compound	space group	system	functional	remark	result	observed
Li2PbO3 (lithium metaplumbate)	C2/c, no. 15	-	DD-r²SCANH with spin-orbit coupling	-	minimum direct energy gap less the fundamental gap with the dielectric-dependent hybrid DD-r²SCANH 0.20 eV	-
AgMnBr3	R-3	-	r²SCAN+U+rVV10	-	mass density 5.14 g/cc	-
NaI (sodium iodide)	P63/mmc, no. 194	-	a fit to the RPA's screening (on r²SCAN's bands)	-	inverse screening radius 1.07 Å⁻¹	-
KCu2VS4	Ama2, no. 40	-	an independent-particle absorption spectrum (r²SCAN+rVV10, shifted to HSE06's gap)	-	electronic contribution to the relative permittivity at the independent-particle level 6.37; Δn(ω→0) in the IPA 0.143; static refractive index in the independent-particle approximation 2.52; spread in the absorption edge across light polarizations 0.07 eV; calculated absorption onset offset E_onset − Eg 0.10 eV	-
Sr2H2ICl	P4mm, no. 99	-	at 1064 nm, r²SCAN carried to HSE06's gap by Miller's rule	-	largest second-harmonic d coefficient for all-parallel polarisations at a fundamental wavelength of 1064 nm 3.55 pm/V; d_powder(1064 nm) 1.94 pm/V; NLO FOM d²/n³ (phase-matched, 1064 nm) 0.00 pm²/V²; d_eff (1064 nm, best phase-matching direction) 0.00 pm/V	-
Li6Ca5In4Cl20	P-3	-	r²SCAN+rVV10	-	ΔHf -2.12 eV/atom	-
AgNbMoO6	P-1, no. 2	-	DFT-HSE06	-	calculated electronic band gap 2.56 eV	-
Rb2KTlCl4	R-3m, no. 166	-	DFT-r2SCAN	-	high-frequency dielectric constant ε∞ 3.08	-
HfGeTe	P4/nmm	-	DFT-r2SCAN	-	resistivity ρ at 300 K 16.4 μΩ-cm	-
LaH3	P63cm	temperature: 300, bands: hse06, carriers: holes, doping: 19	phonons at Γ and the response to a field (r²SCAN)	-	static dielectric constant εs (AMSET input) 15.0; effective POP energy 108 meV	-
Tl3ReO5	I4mm	-	r²SCAN, averaged at 300 K	-	mean hole effective mass mh* 1.37 m_0	-
Co3Cu2Be2Ga2	I4/mmm, no. 139	-	DFT-r2SCAN	-	mass density 8.11 g/cc; cohesive energy (E_coh) 4.07 eV/atom; density of states at the Fermi level 0.21 per eV per atom	-
Sr2PbSe3	I4/mmm, no. 139	-	DFT-r2SCAN	-	electronic part of the relative permittivity at the r²SCAN level 7.65	-
epsilon-ferric oxyhydroxide	-	-	r²SCAN+rVV10	-	ferroelectric double-well depth 31.2 meV per atom; energy barrier for polarization reversal 31.2 meV per atom	-
LiBiSe2	I41/amd, no. 141	-	r²SCAN+rVV10	-	calculated electronic band gap 0.69 eV	-
LiLaO2	P21/c, no. 14	-	DFT-r2SCAN	-	mass density 5.64 g/cc; energy relative to the most stable decomposition products 10 meV per atom; cohesive energy (E_coh) 5.83 eV/atom	-
shandite-type Pd3Pb2Se2	-	-	DFT-r2SCAN	-	transport spin polarisation Pt (negative for minority spin) 0.0 %; minimum plasma frequency over all directions 2.00 eV; plasma frequency maximized over polarization directions 2.14 eV; ρλ 41.8 10⁻¹⁶ Ω m²; resistivity–mean free path product along the most favorable axis 37.2 10⁻¹⁶ Ω m²; ρ0λ along the worst transport axis 44.6 10⁻¹⁶ Ω m²	-
LuPdIn	P-62m, no. 189	-	DFT-r2SCAN	-	spectral width of the hyperbolic region 0.00 eV; chroma 2; lightness L* 77; redness (a*) -1; color coordinate b* 2; plasma energy (minimum over polarisation directions) 3.31 eV	-
CaInAl	P63mc, no. 186	-	DFT-r2SCAN	-	average volume per atom 24.6 A^3/atom	-
Ca(ClO2)2 (calcium chlorite)	P-1, no. 2	-	r²SCAN+rVV10	-	ΔHf -0.95 eV/atom	Ca(ClO2)2 (phase not stated): formation enthalpy -162.1 kcal/mol, or -1.004 eV/atom (298 K)
BaHg2CdZn	P4/nmm, no. 129	-	r²SCAN, for the best-conducting or the mean polarisation	-	energy of the first plasmon for the polarisation of highest conductivity or averaged over polarisations 8.76 eV	-
YInO3 (yttrium indium oxide)	R-3, no. 148	-	DFT-r2SCAN	-	magnetization M 0.00 μ_B/atom	-
TlAcTe2	R-3m, no. 166	-	r²SCAN+rVV10	without LO-TO splitting	highest optical phonon frequency at Γ 114 cm-1	-
CaNbO2N (calcium niobium oxynitride)	Cc, no. 9	-	r²SCAN+rVV10	-	ΔHf -2.60 eV/atom	-
SbAsO3	R3m, no. 160	-	DFT-HSE06	-	ΔHf -1.16 eV/atom	-
K3Sc(BO3)2	P-3m1, no. 164	-	r²SCAN, of the electrons alone, at long wavelengths	-	refractive index 1.667; double refraction 0.133	-
La2ZnO4	I4/mmm	-	DFT-r2SCAN	-	ΔHf -3.02 eV/atom	-
KBe2(CO3)2F	R3, no. 146	-	DFT-r2SCAN	-	mass density 2.41 g/cc; energy relative to the most stable decomposition products 65 meV per atom; cohesive energy (E_coh) 5.64 eV/atom	-
NaTaCl6	P42/mcm	-	DFT-r2SCAN	-	average volume per atom 26.5 A^3/atom	NaTaCl6 (P21/c): volume 26.33 Å³/atom (diffraction)
SrMg4Ga3	P4/mmm, no. 123	wavelength: 800, thickness: 10	DFT-PBEsol	-	color coordinate b* 4; chroma 4; α_sol (flat surface) 39 %; luminous transmittance in daylight (10 nm film) 18 %; spectral width of the hyperbolic region 0.00 eV; difference in %R between polarizations (λ = 800 nm) 5 points	-
cubic perovskite BaMoO3	-	-	DFT-r2SCAN	-	average volume per atom 13.3 A^3/atom	-
Ba2ZrTiS6	I4/m	-	HSE06, on the structure from r²SCAN+rVV10, of the electrons alone	-	refractive index from the HSE06 hybrid functional 3.092; HSE06 birefringence 0.033	-